NiO (space group Fm-3m)
functional: r²SCAN+U
volume: 9.2 Å^3/atom
lab value: volume 9.08 Å³/atom (diffraction)

CsGaS$_2$-mC16
functional: HSE06+D3
volume: 29.3 Å^3/atom
lab value: volume 30.83 Å³/atom (diffraction)

Nb$_5$Te (space group Cmmm, orthorhombic)
functional: DFT-r2SCAN
volume: 18.5 Å^3/atom

W$_3$Be$_2$B$_2$ (space group Immm, orthorhombic)
functional: DFT-r2SCAN
volume: 10.1 Å^3/atom

Sc2InSe4 (space group Cmcm)
functional: DFT-r2SCAN
volume: 23.8 Å^3/atom

La2Pt4Al3 (space group Cmce)
functional: DFT-r2SCAN
volume: 19.1 Å^3/atom

BaZrN2 (space group P4/nmm)
functional: DFT (LDA)
volume: 17.4 Å^3/atom

GaV3O9 (space group C2/c)
functional: DFT-HSE06
volume: 15.2 Å^3/atom

Ca$_6$Al$_2$O (space group C2/m, monoclinic)
functional: DFT-r2SCAN
volume: 26.7 Å^3/atom

monoclinic CaLaGaTiO6 (space group Pc)
functional: r²SCAN+U
volume: 11.5 Å^3/atom

CaSnO$_2$ (space group Pmmn, orthorhombic)
functional: r²SCAN+rVV10
volume: 18.1 Å^3/atom

Sc$_3$Rh (space group P6$_3$/mmc, hexagonal), spin-restricted
functional: r²SCAN+rVV10
volume: 19.7 Å^3/atom